First-principles data

crystal, symmetry, system, measured, functional, remark, result
Au4Mg3Y2(10-10) surface, P-3m1, d_slab = 8.2 Å, -, r2SCAN+SOC, -, work function 3.43 eV
Zr2PtGe, P21/m, "(010) surface, 7.8 Å film", -, HISS+SOC, -, work function 3.80 eV
Sc5GaN6, C2/m, "(010) surface, 14.1 Å film", -, r2SCAN meta-GGA, -, calculated band gap 0.91 eV
EuGe2Zn2, I4/mmm, -, -, GGA-PBEsol, -, density 7.543 g/cm³; mean distance to the nearest neighbour 2.660 Å; mean distance from Ge to its 5 nearest neighbours 2.531 Å
O8Pd3Zn2, C2/m, -, -, r2SCAN meta-GGA, -, lattice constant a 9.689 Å; lattice constant b 5.918 Å; lattice constant c 5.196 Å
Mo4Pd4Ti3V, I4mm, -, -, GGA-PBEsol, -, energy of formation -0.36 eV per atom
Ca2LaIn9, P4/mmm, "Cd substituting for In (site 4 of 4), 1 in 18", -, PET-OMAD-S (machine-learned potential), -, substitution energy 0.18 eV
Au2BiCu2Sn(1 0 0) surface, I4mm, d_slab = 6.3 Å, -, r2SCAN meta-GGA, -, calculated band gap 0.00 eV
S3Sb2, P2_1/m, "two-dimensional crystal, thickness 1 layer", -, HSE06+D3(BJ), -, electron affinity 3.84 eV
Ba3ClInSe4, I4/mcm, "Cd at the In position (CdIn), 1/4 substitution", -, GGA-PBEsol, doubtful: it relaxed to a cell whose proportions differ from the given one's by over 8%, calculated widest gap near the Fermi level 2.255 eV; calculated gap between filled and empty levels 0.000 eV
Ga4GeSe7, Pc, "As at the Se position (AsSe) (site 2 of 7), 1/28 substitution", -, r2SCAN+D3(BJ), doubtful: it includes the strain energy of another functional's geometry, substitution energy 1.73 eV
clausthalite (PbSe), -, "Ru at the Pb position (RuPb), 1/16 substitution", "undoped PbSe (Fm-3m): band gap 0.27 eV (powder, diffuse reflectance)", HSE06 hybrid DFT, doubtful, calculated widest gap near the Fermi level 0.413 eV
Au2CaSi2, I4/mmm, -, -, GGA-PBEsol, -, density of states within about 0.4 eV of the Fermi level 0.293 states/eV per atom
Co2B, I4/mcm, -, "ordered moment 0.8 μB (tetragonal CuAl2-type, for Co)", OFR2, -, density of states within about 0.4 eV of the Fermi level 0.896 states/eV per atom; spin polarisation near the Fermi level -52.81 %; largest spin moment on one atom 1.163 μB
Ag2Se4W, I-42m, "two-dimensional crystal, thickness 1 layer", -, optB86b-vdW, -, ionization potential 5.19 eV
C3Hf7, R-3m, "Zr at the Hf position (ZrHf) (site 4 of 4), 1/28 substitution", -, PET-OMat-S (machine-learned potential), -, substitution energy 0.06 eV
CuIn4Pd2, R-3m, "neutral In monovacancy (VIn) (6-fold site), 28-atom host supercell, chemical potentials taken from the elemental phases", -, r2SCAN+SOC, doubtful: it includes the strain energy of another functional's geometry, defect formation energy 2.05 eV
AlFe3Si2, P4/mmm, -, -, MACE-MPA-0 (machine-learned potential), -, volume 10.6 Å³ per atom
GaB4P5, Imm2, "neutral P vacancy (next to 2 B and 2 Ga), 30-atom cell", -, DSH, -, calculated widest gap near the Fermi level 0.664 eV; calculated gap between filled and empty levels 0.000 eV; net spin moment of the cell 1 μB; largest spin moment on one atom 0.174 μB
NbMo, Pm-3m, "(110) surface, 9.0 Å film", -, WC, doubtful: it includes the strain energy of another functional's geometry, surface energy 2.90 J/m²
AgBaFS(1 0 0) surface, P4/nmm, d_slab = 4.2 Å, -, HSE06 hybrid DFT, -, surface energy 0.53 J/m²
Fe5MnPdPt, Amm2, -, -, GGA-PBEsol, -, density of states within about 0.4 eV of the Fermi level 0.952 states/eV per atom; spin polarisation near the Fermi level -29.00 %; largest spin moment on one atom 3.264 μB
Br2S2Zr, P-1, "two-dimensional crystal, thickness of 4 layers", -, HISS, -, electron affinity 4.32 eV
SnZnS2, -, "Cu substituting for Zn in a sheet, 1 in 8", -, GAM, doubtful, electron affinity 5.58 eV
AsIr2La2P3Ru2, C2, -, -, HSE06 hybrid DFT, -, calculated band gap 0.00 eV
PuRh3(1 1 1) surface, Pm-3m, d_slab = 6.8 Å, -, DFT-LDA, -, surface energy 2.25 J/m²
Al6Cu3Ni, P3m1, "neutral Cu monovacancy (VCu) (site 3 of 3), 30 atoms/cell", -, MS2, -, density of states within about 0.4 eV of the Fermi level 0.246 states/eV per atom
MgNi, P63/mmc, "neutral Mg-on-Ni antisite, 36-atom cell", -, GGA-PBEsol, -, density of states within about 0.4 eV of the Fermi level 0.700 states/eV per atom
Al2Au5Zn2(1 1 0) surface, C2/m, d_slab = 8.2 Å, -, HSE06 hybrid DFT, -, density of states within about 0.2 eV of the Fermi level 0.253 states/eV per atom
Ag5Pt(1 1 0) surface, P4/mmm, d_slab = 8.0 Å, -, HSE06 hybrid DFT, -, density of states within about 0.2 eV of the Fermi level 0.279 states/eV per atom
Al2In3P5(1 0 0) surface, C2, d_slab = 13.5 Å, -, GGA-PBEsol, -, surface energy 1.41 J/m²
Ir2O6Y, -, "slab model of the (11-20) surface, film thickness ~10 Å, plane indexed on the ordered lattice, C replacing the outermost O atoms", -, HSE06 hybrid DFT, -, calculated band gap 0.00 eV